Computed values

TiMo₃N₄ (P6̄m2), +1.5% (0001) biaxial strain
functional: r²SCAN
computed energy gap: 0.00 eV

rock-salt RbH (Fm-3m), +1.5% biaxial strain in the (001) plane
functional: HSE06@PBE
computed energy gap: 3.83 eV
experiment: unstrained RbH (Fm-3m): band gap 4.91 eV (powder, optical transmission)

Cd₅ZnS₆ (C2/m)
functional: mBJ
computed energy gap: 1.78 eV

elemental phosphorus (Cmce)
functional: SCAN
computed energy gap: 0.00 eV
experiment: band gap 0.3 eV (A17)

vysotskite (palladium(II) sulfide) (P4₂/m), under 12 GPa pressure
functional: HSE03
computed energy gap: 0.71 eV
experiment: PdS (P42/m): band gap 1.6 eV (approximate, n-type)

cubic CsPbF3 (Pm-3m), +1% uniaxial strain along [111]
functional: DFT-LDA
computed energy gap: 2.20 eV

Tl3NbSe4 (I-43m), +1% biaxial strain in the (110) plane
functional: PW91
computed energy gap: 2.09 eV

titania(B) (C2/m)
functional: DFT-LDA
computed energy gap: 2.63 eV
experiment: band gap 3.0 eV (TiO2 (B), n-type)

InGa3Te4 (P3m1)
functional: PBE+D3(BJ)
remark: doubtful: the gap is so narrow that the bands may be crossed or inverted
computed energy gap: 0.03 eV

ordered NbS₁.₂₅Se₀.₇₅ (P3m1)
functional: r2SCAN+D3(BJ)
computed energy gap: 0.00 eV

Ti₂Mo₃Ni (Cm), under 1.5 GPa pressure
functional: GGA-PBE
computed energy gap: 0.00 eV

ordered GaP₀.₅As₀.₅ (Pmm2)
functional: HSE06@PBE
computed energy gap: 1.80 eV
experiment: GaP0.5As0.5 (alloy, F-43m): band gap 2.05 eV

ordered Ge₀.₂₅Si₀.₇₅O₂ (Immm)
functional: GGA-PBE
computed energy gap: 3.56 eV

ordered Al₀.₂₅Ga₀.₇₅P (P4̄3m), under biaxial strain of +3% in the (001) plane, other dimensions fixed
functional: HSE06@PBE
computed energy gap: 2.08 eV

SrSnS₃ (P6₃mc)
functional: PBEsol+D3(BJ)
computed energy gap: 0.15 eV

LiAgCl₂ (R3̄m)
functional: GGA-PBEsol
computed energy gap: 2.90 eV